Crystal & Space group & Case & lab value & Method & Remark & Result \\
\hline
cubic Cl$_3$CsPb & - & - & - & MACE-MPA-0 (machine-learned potential) & without LO-TO splitting & highest Γ-point phonon frequency 105 cm-1 \\
Hg$_3$Se$_4$Te$_2$Zn$_3$ & P3m1 & - & - & Stillinger-Weber (force field) & - & average volume per atom 27.2 Å³/atom \\
ordered In$_{0.75}$Ga$_{0.25}$Te & - & 2D sheet, -0.75% uniaxial strain along the shortest lattice vector & - & rSCAN & doubtful & EA 4.02 eV \\
GeMg$_2$O$_4$ & I4/mmm & - & GeMg2O4 (spinel, Fd-3m): refractive index = 1.768 (at 589 nm) & DFT (PBEsol) & - & real part of the complex refractive index at 193 nm 2.202; optical constant k at λ = 193 nm 0.533; n$_{avg}$ (long-wavelength limit, mean over directions) 1.896; extraordinary minus ordinary refractive index -0.069 \\
C$_2$H$_6$Zn & P2$_1$/c & at 3 GPa & - & r2SCAN+D3(BJ) & doubtful & electron effective mass 1.51 m0 \\
CN$_5$O$_2$Rb & Cc & - & - & HSE03 & - & calculated energy gap 4.12 eV \\
Ca2SnO4 & Pbam & +1.5% biaxial strain in the (010) plane & - & DFT (PBEsol) & - & electron effective mass 0.36 m0 \\
AsLa$_3$S$_3$ & P2$_1$/m & uniaxial strain ∥ [001]: +0.8% & - & HSE06 hybrid DFT & - & lattice parameter a 8.134 angstrom; cell length b 4.328 angstrom; length of lattice vector c 11.77 angstrom; density 4.796 g/cm3; mean distance to the closest neighbouring atom 2.853 angstrom; smallest first-neighbour distance of lanthanum 2.745 angstrom \\
MgZr$_4$ & C2/m & - & - & DFT (PBEsol) & - & D(E) averaged from about 0.2 eV below to about 0.2 eV above E$_F$ 1.135 states/eV per atom \\
Cr$_6$In$_6$NP$_2$ & C2/m & - & - & DFT (PBEsol) & - & average volume per atom 16.6 Å³/atom \\
Cl$_2$OZn$_2$ & Fddd & uniaxial strain ∥ [001]: +1.5% & - & DFT-LDA & - & directional harmonic mean hole mass ⟨1/m$_h$*⟩⁻¹ 1.450 m0 \\
Au$_2$GaMg & P6$_3$/mmc & - & - & DFT-LDA & - & D(E) averaged from about 0.2 eV below to about 0.2 eV above E$_F$ 0.223 states/eV per atom \\
Al2B4NAs5 & Cm & - & - & TASK & - & electron effective mass 0.36 m0 \\
cubic BaO$_3$Zr & Pm$\bar{3}$m & input structure in space group P4/mbm & formation enthalpy = -1779.4 kJ/mol & BLYP & - & formation energy per atom -3.41 eV atom⁻¹ \\
2H-LiS$_2$Ta & - & uniaxial strain ∥ [1$\bar{1}$00]: -0.5% & - & HSE06@PBE & - & calculated smallest valence-to-conduction band gap at the same k-point 2.071 eV \\
GeNiTa & Pnma & - & - & SevenNet-0 (machine-learned potential) & - & average volume per atom 14.4 Å³/atom \\
C6I6 & P21/c & -2.25% biaxial strain in the (001) plane & unstrained C6I6 (P21/c): volume = 25.07 Å³/atom (100 K, diffraction) & MACE-MPA-0+D3(BJ) (machine-learned potential) & - & average volume per atom 24.1 Å³/atom \\
PdTe & Fm$\bar{3}$m & biaxial ε$_∥$ = +0.5%, (001) plane & - & optB88-vdW & - & lowest optical-branch frequency at the BZ center (negative for an imaginary mode) 127.5 cm-1 \\
MnRbSb & P4/nmm & lattice parameters set to RbMnBi values & - & rev-vdW-DF2 & - & net magnetic moment μ 0.00 μB/atom \\
TaZn$_7$ & Fm$\bar{3}$m & - & - & PET-OMAD-S (machine-learned potential) & without LO-TO splitting & highest Γ-point phonon frequency 223 cm-1 \\
RhAg3Cu4 & P2/m & - & - & DFT (PBEsol) & - & bulk modulus K 157 GPa \\
Co$_4$Ge$_4$V$_3$ & Immm & - & - & r2SCAN meta-GGA & - & D(E) averaged from about 0.4 eV below to about 0.4 eV above E$_F$ 0.932 states/eV per atom \\
Ta3AgAu & Fmm2 & I4mm order & - & r2SCAN+D3(BJ)-ATM & - & average volume per atom 17.4 Å³/atom \\
Hg$_2$S$_2$SeZn & C2 & - & - & HSE06@PBE & - & calculated energy gap 1.57 eV \\
Si$_2$Sn & Pmna & uniaxial strain ∥ [010]: +2% & - & r2SCAN meta-GGA & - & average volume per atom 24.3 Å³/atom \\
InLaMg$_2$Si & I4mm & - & - & optB86b-vdW & doubtful: it includes the strain energy of another functional's geometry & formation energy per atom -0.40 eV atom⁻¹ \\
Al$_6$Mn$_5$ & Immm & - & - & DFT (PBEsol) & - & lowest optical-branch frequency at the BZ center (negative for an imaginary mode) 95.60 cm-1 \\
Ca$_3$LaPd$_4$ & P4/mmm & - & - & HSE06 hybrid DFT & - & D(E) averaged from about 0.2 eV below to about 0.2 eV above E$_F$ 0.303 states/eV per atom \\
2H-TaS2 & P63/mmc & +1% biaxial strain in the (0001) plane & - & HSE06+D3(BJ) & - & D(E) averaged from about 0.2 eV below to about 0.2 eV above E$_F$ 0.623 states/eV per atom; ΔE vs. the undeformed cell 3.384 meV/atom; mean in-plane stress σ$_∥$ (positive = tensile) 2.916 GPa \\
AuGa$_2$Ta & P4/mmm & - & - & HSE12 & - & D(E) averaged from about 0.2 eV below to about 0.2 eV above E$_F$ 0.200 states/eV per atom; average band velocity magnitude at E$_F$ 8.319 10⁵ m/s \\
BaNiO2 & P3_121, No. 152 & ↑↑↓ spin order & - & r2SCANh & doubtful & total energy relative to the ferromagnetically initialised calculation 16.45 meV per Ni atom \\
F$_6$GaNi & R$\bar{3}$ & ferromagnetic & - & DFT-LDA & - & D(E) averaged from about 0.4 eV below to about 0.4 eV above E$_F$ 0.414 states/eV per atom; spin polarization near the Fermi level 58.27 %; maximum local spin moment 0.749 μB \\